CoO2H (space group Pnnm), no spin by r2SCAN+U => shear modulus 160 GPa, Young's modulus 398 GPa
PbSe (space group P4/nmm) by r2SCAN meta-GGA => calculated band gap 0.64 eV; vs measured: PbSe (phase not stated): band gap = 0.27 eV (300 K, direct, at L point)
Hg₃ZnI₄ (space group P1̄) by r2SCAN+D4 => calculated band gap 1.54 eV
EuBO₃ (space group R3m) by r2SCAN+rVV10 => density 6.25 g/cm³, energy above competing phases 148 meV/atom, cohesive energy 6.39 eV/atom
CsAg₅TeS₂ (space group P4/mmm) by r2SCAN+rVV10 => bulk modulus 46 GPa
Rb₃InHfO₅ (space group C2/m) by r2SCAN meta-GGA => magnetic moment 0.00 μB per atom
ScNbO3(TeO3) (space group P3) by HSE06 hybrid DFT => calculated least direct gap 3.83 eV, density 5.18 g/cm³, energy above competing phases 158 meV/atom
BaAl₂ (space group P6/mmm) by r2SCAN meta-GGA => density 3.34 g/cm³, cohesive energy 3.34 eV/atom, states at Fermi level 0.605 per eV per atom
CsZn2InF6 (space group Fm-3m) by HSE06 hybrid DFT => calculated band gap 4.55 eV
AcGeN (space group C2/m) by r2SCAN+rVV10 => volume 21.5 Å³ per atom
Rb₂NiBr₆ (space group P2₁/m) by r2SCAN+rVV10 => largest atomic moment 1.53 μB, magnetisation 0.00 T, lead of parallel spins over the best other order -11 meV per magnetic atom
LuMg₂TaO₆ (space group R3) by r2SCAN meta-GGA => volume 11.4 Å³ per atom
Sc₂MgAs₂ (space group P4/mbm) by r2SCAN meta-GGA => volume 19.4 Å³ per atom
In₂SbAs (space group I4̄2d) by HSE06+D3 => calculated least direct gap 0.54 eV, density 5.86 g/cm³, energy above competing phases 11 meV/atom; vs measured: InAs0.50Sb0.50 (alloy, zinc blende, F-43m): band gap = 0.11 eV (film, 5 K, magneto-infrared transmission)
Zr₂Ni₂In (space group P4/mbm) by r2SCAN meta-GGA => volume 17.1 Å³ per atom
Na₂CoO₃ (space group Cmc2₁) by r2SCAN+rVV10 => formation energy -1.47 eV per atom